Computed values

beta-AgI in P6₃mc by MS2 -> calculated E_gap 1.66 eV; vs lab value: band gap 2.8 eV (wurtzite, 300 K)
β-CdTeO₃ by r²SCAN+rVV10 -> calculated E_gap 3.04 eV; vs lab value: CdTeO3 (phase not stated): band gap 3.9 eV (direct)
Ba₃V₄O₁₃ in C2/c by HSEsol -> calculated E_gap 4.71 eV
La₂MgTiO₆ in P2₁/c, single point on the r2SCAN geometry by HSE06 -> calculated E_gap 4.94 eV
Pb₃BiV₃O₁₂ in Cc by revPBE -> calculated E_gap 2.69 eV
scheelite-type PbMoO₄, single point on the r2SCAN geometry by r²SCAN0 -> calculated E_gap 4.69 eV
Mo₂S₃ in P2₁/m by HSE06 -> calculated E_gap 0.00 eV
1:2 ordered perovskite Ba₃MgTa₂O₉, single point on the r2SCAN geometry by QSGW with the vertex -> calculated E_gap 6.25 eV
rhombohedral Sb2Te3 in R-3m, on the r2SCAN+rVV10 structure by DD-r²SCANH (remark: without spin–orbit coupling, which may invert its bands) -> calculated E_gap 0.37 eV; vs lab value: band gap 0.3 eV (300 K)
CuAlTe₂ in I4̄2d, structure relaxed with r2SCAN+rVV10 by r²SCANh -> calculated E_gap 2.30 eV; vs lab value: band gap 2.06 eV (chalcopyrite, 300 K)
alpha-LiFePO₄ by RPBE -> calculated E_gap 0.62 eV
Tl₂Cu₂SnS₄ in Ibam by HSE06 -> calculated E_gap 1.28 eV; vs lab value: band gap 1.4 eV (powder)
NaSc(SeO3)2 in Pnma by r²SCAN+rVV10 -> calculated E_gap 4.26 eV; vs lab value: optical gap 5.5 eV (298 K, UV-vis diffuse reflectance)
zinc-blende InAs in F4̄3m by r²SCANh -> calculated E_gap 0.53 eV; vs lab value: band gap 0.41 eV (12 K, photoluminescence)
B2 CsI, structure relaxed with r2SCAN+rVV10 by HSE06 -> calculated E_gap 4.96 eV; vs lab value: band gap 6.4 eV (B2 (CsCl type), at zero pressure)
MnI2 in P-3m1, on the r2SCAN+U+rVV10 structure by r²SCANh -> calculated E_gap 3.16 eV; vs lab value: MnI2 (P-3m1): band gap 4.4 eV (film, 1 layer, scanning tunnelling microscopy and spectroscopy)